Simulation summary

Cr3GeN [No. 113]; DFT-PBE; theoretical band gap E_g 0.00 eV
NiRhSe2 [No. 164]; DFT (r2SCAN); formation enthalpy -0.31 eV per atom
AgInS2 (silver indium sulfide) [No. 33]; DFT-PBE; density ρ 4.71 g/cm³; decomposition energy (negative if stable) 2 meV atom⁻¹; crystal binding energy relative to isolated atoms 3.18 eV per atom; vs measured: AgInS2 (laforetite, I-42d): density = 4.92 g/cm³
C14 Laves phase TiFe2; DFT-PBE; maximum local magnetic moment 1.68 μB; magnetic polarization J 0.79 T; magnitude of the spin polarization at the Fermi level 14 %; energy change from FM to the most stable non-FM ordering 3 meV per magnetic atom; vs measured: ordered moment = 1.4 μB (for Fe, the largest, on the 6h site, at 4 K)
GdGa2 [P6/mmm]; DFT-PBE; shear modulus μ 53 GPa; Young's modulus (Y) 126 GPa
CsTaB2O6 [No. 38]; DFT-PBEsol; atomic volume 14.6 Å³/atom; vs measured: CsTaB2O6 (Pmn21): volume = 14.41 Å³/atom (diffraction)
TlBeSiF7 [No. 156]; r2SCAN0; theoretical band gap E_g 7.69 eV
MnO2 (manganese dioxide) [No. 147]; r2SCAN+U; shear modulus μ 98.4 GPa; Young's modulus (Y) 240 GPa
ThHfO4 [I41/a]; hybrid DFT (HSE06); theoretical smallest direct band-gap energy E_g,dir 6.65 eV; density ρ 9.82 g/cm³; decomposition energy (negative if stable) 74 meV atom⁻¹
CoFeO(AsO4) [C2/c]; r2SCAN+U; density ρ 4.72 g/cm³; decomposition energy (negative if stable) 5 meV atom⁻¹
NaCuS [No. 63]; r2SCAN+rVV10; density ρ 3.47 g/cm³; decomposition energy (negative if stable) 76 meV atom⁻¹; crystal binding energy relative to isolated atoms 3.51 eV per atom
AcBiFe2O6 [No. 44]; r2SCAN+U; atomic volume 12.8 Å³/atom
montroydite (mercuric oxide); rev-vdW-DF2; density ρ 10.61 g/cm³; vs measured: density = 11.14 g/cm³ (298 K)
MgF2 (magnesium fluoride) [No. 227]; DFT (r2SCAN); atomic volume 26.5 Å³/atom; vs measured: MgF2 (P42/mnm): volume = 10.88 Å³/atom (diffraction)
Y2CoAl6 [Fm-3m]; DFT-PBE; total magnetic moment per atom 0.00 μB/atom
Y5NiPb3 [No. 193]; DFT (r2SCAN); formation enthalpy -0.67 eV per atom
SrBiO2Cl [No. 63]; r2SCAN+U; atomic volume 20.1 Å³/atom
LuMnNi4 [No. 186]; DFT (r2SCAN); atomic volume 13.2 Å³/atom
Rb2LiFeF6 [Fm-3m]; r2SCAN+U; formation enthalpy -2.98 eV per atom
NaFe2O3 [P-3m1]; DFT (r2SCAN); total magnetic moment per atom 0.00 μB/atom
PbCl2-type barium bromide chloride [No. 62]; r2SCAN+rVV10; atomic volume 30.8 Å³/atom
KMoSe2 [No. 2]; DFT (r2SCAN); atomic volume 25.5 Å³/atom
Ca2SiB2O7 [P21]; a learned potential, on a structure that the potential relaxed and DFT didn't; volume after relaxation with a machine-learning interatomic potential instead of DFT 10.01 Å³/atom; formation energy from a machine-learning potential on its own relaxed structure without DFT relaxation -3.183 eV per atom; energy relative to competing phases from a machine-learning potential, on a geometry optimized with the potential but not with DFT 35 meV atom⁻¹; vs measured: Ca2SiB2O7 (P-421m): volume = 10.19 Å³/atom (diffraction)
KAlTiO4 [No. 173]; DFT (r2SCAN); density ρ 2.58 g/cm³; decomposition energy (negative if stable) 16 meV atom⁻¹; crystal binding energy relative to isolated atoms 5.98 eV per atom
LiCa2FeN2 [No. 132]; hybrid DFT (HSE06); atomic volume 15.7 Å³/atom
HgTa2O6 [P-31m]; hybrid DFT (HSE06); theoretical smallest direct band-gap energy E_g,dir 3.85 eV
Pb2CuF6 [I4/mmm]; DFT (r2SCAN); density ρ 8.07 g/cm³; decomposition energy (negative if stable) 9 meV atom⁻¹; crystal binding energy relative to isolated atoms 3.95 eV per atom; Fermi-level density of states 0.09 per eV per atom
GdPt [No. 62]; DFT (r2SCAN); bulk elastic modulus 108 GPa
LiB3O4F2 [No. 81]; rev-vdW-DF2; formation enthalpy -2.52 eV per atom
P4S16 [No. 2]; r2SCAN+D4, averaged at 300 K; mean hole effective mass m_h* 2.73 m_e
K3AgS2 [No. 72]; r2SCAN+rVV10; atomic volume 30.9 Å³/atom
Ruddlesden–Popper K2SrTa2O7; r2SCAN+rVV10; bulk elastic modulus 117 GPa